{"formula": "hexagonal SnSiGe2", "sg": "P6_3mc", "case": "ε_biax = +0.8% in the (0001) plane", "xc": "PBEsol", "out-of-plane strain normal to (0001) [%]": -0.313}
{"formula": "tetragonal TiNiSi2", "sg": "P4/mmm", "case": "under uniaxial strain of +3% in the [001] direction", "xc": "PBEsol", "DOS near EF (about ±0.2 eV) [states/eV per atom]": 0.504, "strain energy [meV per atom]": 7.351, "uniaxial stress σ (positive in tension) [GPa]": 6.295}
{"formula": "CoZnO2", "sg": "R-3m", "case": "started as R-3m", "xc": "LDA", "DOS near EF (about ±0.2 eV) [states/eV per atom]": 0.663, "average Fermi velocity [10⁵ m/s]": 1.423, "degree of spin polarisation around EF [%]": -96.96, "largest local spin magnetic moment μ_spin [Bohr magnetons]": 2.514}
{"formula": "cubic SrCaSn2O6", "sg": "Fm-3m", "case": "under an applied pressure of 5 GPa", "xc": "r2SCAN", "effective mass of electrons [m₀]": 0.25}
{"formula": "trigonal TaSi3C4", "sg": "P3m1", "xc": "PET-OMAD-S (machine-learned potential)", "isotropic shear modulus μ (Hill approximation) [GPa]": 122.9, "Young's modulus (Voigt–Reuss–Hill average) [GPa]": 308.5, "elastic stiffness c11 [GPa]": 414.4, "elastic stiffness c12 [GPa]": 102.5, "elastic stiffness c13 [GPa]": 96.07, "elastic stiffness c33 [GPa]": 472.1}
{"formula": "GeSb2SeTe3", "sg": "R3m", "case": "+2.4% uniaxial strain along [0001]", "xc": "PET-MAD-S 1.6 (machine-learned potential)", "average volume per atom [Å^3/atom]": 29}
{"formula": "trigonal GeSi3O8", "sg": "P321", "case": "P321 ordering, 12% unlike pairs", "xc": "PBEsol", "average volume per atom [Å^3/atom]": 16}
{"formula": "hexagonal titanium monophosphide", "sg": "P6_3/mmc", "xc": "PBEsol", "DOS near EF (about ±0.2 eV) [states/eV per atom]": 0.375}
{"formula": "rhombohedral Bi2RuFeO6", "sg": "R3", "case": "ε_biax = -1.5% in the (0001) plane", "xc": "PBEsol", "net spin moment [μB/atom]": 0.4}
{"formula": "Pb8S6SeTe", "sg": "R-3m", "case": "-1.5% uniaxial strain along [0001], other dimensions held", "xc": "WC", "strain energy [meV per atom]": 1.578, "uniaxial stress σ (positive in tension) [GPa]": -1.245}
{"formula": "monoclinic Nb2W2Se7Te", "sg": "Cm", "case": "ε_biax = -3% in the (100) plane", "xc": "PBE+D3(BJ)", "remark": "doubtful", "DOS near EF (about ±0.4 eV) [states/eV per atom]": 0.509}
{"formula": "hexagonal NbVN2", "sg": "P-6", "case": "ε_biax = -3% in the (0001) plane", "xc": "r2SCAN", "average volume per atom [Å^3/atom]": 9}
{"formula": "trigonal WMoSe2Te2", "sg": "P3m1", "case": "ε_biax = +1.5% in the (0001) plane", "xc": "rev-vdW-DF2", "out-of-plane strain normal to (0001) [%]": -0.685}
{"formula": "NbP", "sg": "I41md", "case": "+3% biaxial strain in the (110) plane, other dimensions held", "xc": "PBE", "lowest ω_opt(Γ) (< 0 if imaginary) [cm⁻¹]": 165.3}
{"formula": "triclinic SrFe2P4O14", "sg": "P-1", "case": "ε_biax = -1.5% in the (001) plane", "xc": "rSCAN", "remark": "not the ground state; doubtful", "effective mass of electrons [m₀]": 7.91}
{"formula": "tetragonal Sr2Fe2O5", "sg": "P4/mmm", "xc": "SevenNet-l3i5 (machine-learned potential)", "remark": "without LO-TO splitting", "highest phonon wavenumber at q = 0 (without LO–TO splitting) [cm⁻¹]": 638, "experiment": "Sr2Fe2O5 (Ima2): highest zone-centre phonon 660 cm⁻¹ (Raman)"}
{"formula": "trigonal Nb2VN3", "sg": "P-3m1", "xc": "PBEsol", "DOS near EF (about ±0.2 eV) [states/eV per atom]": 0.601}
{"formula": "orthorhombic HfZr2TiO8", "sg": "Cmm2", "case": "ε_biax = +0.8% in the (001) plane", "xc": "PBE", "strain energy [meV per atom]": 1.410, "average in-plane stress (tensile positive) [GPa]": 2.520}
{"formula": "tetragonal Ba2RuMnBi4", "sg": "I-4m2", "case": "ε_biax = +1% in the (001) plane", "xc": "PBE", "remark": "doubtful", "calculated electronic band gap [eV]": 0.0}
{"formula": "monoclinic CuInCl4", "sg": "P2/m", "xc": "PBE+D3(BJ)", "average volume per atom [Å^3/atom]": 23}
{"formula": "tetragonal TaNbCo6", "sg": "P4/mmm", "case": "under uniaxial strain of +4.5% in the [001] direction", "xc": "rSCAN", "DOS near EF (about ±0.2 eV) [states/eV per atom]": 0.949}
{"formula": "Cu3PS2Se2", "sg": "C2", "case": "+4.5% shear strain between [100] and [010]", "xc": "PBEsol", "lowest ω_opt(Γ) (< 0 if imaginary) [cm⁻¹]": 58.34}
{"formula": "HfSi5C6", "sg": "Pm", "xc": "MACE-MPA-0 (machine-learned potential)", "isotropic shear modulus μ (Hill approximation) [GPa]": 69.10, "Young's modulus (Voigt–Reuss–Hill average) [GPa]": 184.1}
{"formula": "IrO2", "case": "sheet", "xc": "PBEsol", "remark": "without LO-TO splitting", "highest phonon wavenumber at q = 0 (without LO–TO splitting) [cm⁻¹]": 561}
{"formula": "orthorhombic zinc metasilicate", "sg": "Imm2", "case": "space group Cm before optimization", "xc": "r2SCAN", "remark": "without LO-TO splitting", "highest phonon wavenumber at q = 0 (without LO–TO splitting) [cm⁻¹]": 904}
{"formula": "tetragonal HfZrGeSiO8", "sg": "I-4", "xc": "HSE06", "calculated direct band gap [eV]": 6.360}
{"formula": "Cd2SSe", "sg": "P-4m2", "xc": "MACE-MPA-0 (machine-learned potential)", "average volume per atom [Å^3/atom]": 28}
{"formula": "tetragonal Pd6AlBi", "sg": "P4/mmm", "case": "under uniaxial strain of -1% in the [001] direction", "xc": "PBEsol", "strain energy [meV per atom]": 0.554, "uniaxial stress σ (positive in tension) [GPa]": -1.167}
{"formula": "trigonal In4TeSe2S", "sg": "P3m1", "case": "P3m1 ordering, 25% unlike pairs", "xc": "LDA", "remark": "doubtful: it includes the strain energy of another functional's geometry", "relative energy taking the P3m1 atomic ordering with 0% unlike-species pairs as zero [meV per atom]": -0.640}
{"formula": "orthorhombic NaLiSi2", "sg": "Imm2", "xc": "PBEsol", "E_form [eV atom⁻¹]": 0.3}
{"formula": "monoclinic FeNiBP", "sg": "Pm", "case": "under an applied pressure of 4 GPa", "xc": "PBEsol", "average volume per atom [Å^3/atom]": 9}
{"formula": "monoclinic Ga2Al2GeO8", "sg": "Cm", "case": "ε_biax = -0.8% in the (001) plane", "xc": "PBE", "first-shell Al bond distance (max.) [Å]": 1.999, "out-of-plane strain normal to (001) [%]": 0.543}